DFT results

CsCl-type RuAl / optB86b-vdW / unit cell dimension a 2.990 Å; vs experimental value: a = 2.992 Å (quoted from Fleischer et al.)
Pb5Ge3O11 [P3, No. 143] / AM05 / incompressibility 32 GPa; vs experimental value: bulk modulus = 39.51 GPa (trigonal, single crystal, 298 K, Hill average of single-crystal constants, adiabatic, ultrasonic pulse)
orthorhombic Sb2Se3 / PBE / E_form -0.26 eV atom⁻¹; vs experimental value: formation enthalpy = -30.5 kcal/mol, or -0.265 eV/atom (298 K, high-temperature calorimetry)
GdSi [Pnma, No. 62] / r2SCAN+rVV10 / unit cell dimension a 7.934 Å / unit-cell edge length b 3.860 Å / cell length c 5.767 Å; vs experimental value: a = 7.973, b = 3.858, c = 5.753 Å (diffraction, on the paper's own axes)
B2 HfCo / revPBE+D3 / spin moment at the Hf site 0.04 μB / spin moment at the Co site 1.02 μB
Lu [P63/mmc, No. 194] / PBE / net spin moment 0.00 μB/atom
C [Fd-3m, No. 227] / rVV10 / G (polycrystalline average) 515 GPa / E (polycrystalline average) 1101 GPa / isotropic Poisson's ratio 0.0691 / second-order elastic constant C11 1046 GPa / second-order elastic constant C12 116 GPa / second-order elastic constant C13 116 GPa; vs experimental value: shear modulus = 535.7 GPa (diamond, 298 K, isotropic average), Young's modulus = 1000 GPa (diamond, type IIa), Poisson's ratio = 0.07 (diamond, indenter), C11 = 1040 GPa (diamond, single crystal, 298 K), C12 = 125.2 GPa (cubic, 298 K)
A15 Mo3Al [Pm-3n] / SCAN / V/N 15.0 Å^3/atom
Cr2(SO4)3 [R-3] / HSEsol / computed bandgap 4.80 eV
gamma-AgI / HSE06, corrected for spin-orbit coupling / computed minimum direct energy gap 2.23 eV; vs experimental value: band gap = 2.82 eV (sphalerite, 300 K, direct)
half-Heusler MnPtSn [F-43m] / PBE0 / net spin moment 1.47 μB/atom; vs experimental value: saturation moment per atom = 1.14 μB (C1b)
KYbSiS4 [P21] / optB88-vdW / V/N 24.3 Å^3/atom; vs experimental value: volume = 24.10 Å³/atom (298 K, diffraction)